When cadmium tin diphosphide chalcopyrite (+4.5% shear strain between [110] and [001]) is calculated with HSE06 hybrid DFT, the computed VBM–CBM gap is 1.0 eV. Measurements on unstrained CdSnP2 (chalcopyrite, I-42d) find a band gap of 1.17 eV (298 K, direct).

We ran r2SCAN meta-GGA on Sn4Se7S (space group #160) and found that its m_e* is 0.35 m₀.

When CsYHgSe3 (space group #63) is calculated with DFT-LDA, the computed VBM–CBM gap is 1.3 eV. When it is measured, the band gap is 2.54 eV (orthorhombic, single crystal, (001) face, measured on (001) crystal face).

We ran r2SCAN meta-GGA on Mg2Cd3HgTe6 (space group #156) (remark: without LO-TO splitting) and found that its highest phonon wavenumber at q = 0 (without LO–TO splitting) is 271 cm^-1.

When BaCdIn3 (space group #119) (-1% uniaxial strain along [100]) is calculated with SG4, the mean density of states in a window of roughly ±0.2 eV centred on E_F is 0.329 states/eV per atom.

We ran HSE06 hybrid DFT on TiPtSn (space group #216) (on the lattice of TiPtGe) and found that its computed E_g (direct) is 2.516 eV.

We ran WC on SrPd2As2 (space group #139) and found that its computed VBM–CBM gap is 0.0 eV. Experimentally, it has a band gap of 0 eV (a metal, no gap).

We ran DFT-LDA on YTiIr2Al (space group #119) and found that its mean density of states in a window of roughly ±0.2 eV centred on E_F is 0.772 states/eV per atom.